Computed values

Formula; Symmetry; System; Functional; Remark; Result; measured
Ir8FeCo; Cmmm; -; PBEsol; -; volume 13.4 Å³ per atom; -
LaY4AlO9; Cm, monoclinic; -; r2SCAN; -; calculated band gap 4.22 eV; -
Rh5Ge; C2/m, monoclinic; -; vdW-DF3-opt2; -; calculated band gap 0.00 eV; -
YP5; P2_1/m, monoclinic; uniaxial strain ε = +1% along [100]; MACE-MPA-0+D3(BJ) (machine-learned potential); -; "energy relative to the unstrained cell 0.245 meV/atom; uniaxial stress, positive in tension 0.415 GPa"; -
Y3Pd2Cd; P4/mmm; -; PBEsol; -; volume 22.1 Å³ per atom; -
C3H6Se; P2_1/c, monoclinic; -; r2SCAN+D4; -; calculated smallest direct gap 3.775 eV; -
In5PAs4; I4/mmm, tetragonal; -; GFN1-xTB (tight binding); -; lowest optical phonon at the zone centre (negative if imaginary) -41.54 cm⁻¹; -
Rb4CuAgP2; C2/m, monoclinic; ordering with C2/m symmetry, 33% of pairs unlike; PBEsol; -; volume 29.3 Å³ per atom; -
SrSnNb2O6; R3m; at 4 GPa; r2SCAN; -; "density 5.859 g/cm³; mean distance to the nearest neighbour 2.104 Å; mean distance from the Nb site to its 6 nearest neighbours 2.001 Å"; -
BiNbO4; Cmc2_1, orthorhombic; uniaxial strain ε = +1% along [100]; HSE06; -; "lattice constant a 3.931 Å; lattice constant b 15.09 Å; lattice constant c 5.631 Å; density 7.274 g/cm³; mean distance to the nearest neighbour 2.001 Å; shortest distance from Bi to its first shell of neighbours 2.234 Å"; unstrained BiNbO4 (phase not stated): density = 7.297 g/cm³ (from XRD lattice parameters)
WZr2Se3Te3; Cm, monoclinic; under 4 GPa pressure; HISS; -; density of states within about 0.2 eV of the Fermi level 0.323 states/eV per atom; -
Sc4RhCo2Hg; R-3m; +2.4% biaxial strain in the (0001) plane; PBEsol; -; "lattice constant a 4.640 Å; lattice constant c 21.95 Å; density 7.318 g/cm³; mean distance to the nearest neighbour 2.639 Å; shortest distance from Hg to its first shell of neighbours 2.859 Å; longest distance from Hg to its first shell of neighbours 3.261 Å"; -
Ag2Ga2STe3; P1, triclinic; ordering with P1 symmetry, 58% of pairs unlike; PBEsol; -; energy relative to the C2 order 46.12 meV/atom; -
PdPb4; Ccce, orthorhombic; -; LDA; -; calculated band gap 0.00 eV; -
Co3Au7; C2/m, monoclinic; -; MACE-MPA-0 (machine-learned potential); -; volume 16.3 Å³ per atom; -
Co7Al; Fm-3m, cubic; -; MEAM (force field); -; bulk modulus 204 GPa; -
Ag2AsOF5; Imm2, orthorhombic; biaxially strained by +2% in the (001) plane; DD-RSH-CAM; -; "reflectance at 589 nm 2.814 %; refractive index at 589 nm 1.403; extinction coefficient at 589 nm 0.000; refractive index at 193 nm 1.500; extinction coefficient at 193 nm 0.001"; -
2H-WSe2; P6_3/mmc, hexagonal; applied [1-100]–[11-20] shear of +1.12%; LDA; -; "hole mass (harmonic mean over directions) 0.797 m_e; energy relative to the unstrained cell 0.636 meV/atom; shear stress 0.927 GPa"; WSe2 (1H monolayer, P63/mmc): hole mass = 0.42 m_e (monolayer, doped, scanning SET compressibility)
TiNi6Ga; P4/mmm, tetragonal; -; HSE06; -; volume 11.2 Å³ per atom; -
ZnAs2Te; R3m; +1% biaxial strain in the (0001) plane; rVV10; doubtful; electron effective mass 0.20 electron masses; -
HfRhAgSn; F-43m, cubic; keeping the TiRhAgSn lattice; r2SCAN; -; calculated band gap 0.00 eV; -
SnBiAs2; R3m, rhombohedral; -; LDA; -; "density of states within about 0.2 eV of the Fermi level 0.432 states/eV per atom; mean Fermi velocity 7.826 10⁵ m/s"; -
La2Rh4CoBi3; P-4m2, tetragonal; -; N12; -; magnetic moment 0.20 μB per atom; -
Cu5Ir; Amm2, orthorhombic; -; PBEsol; doubtful; density of states within about 0.2 eV of the Fermi level 0.564 states/eV per atom; -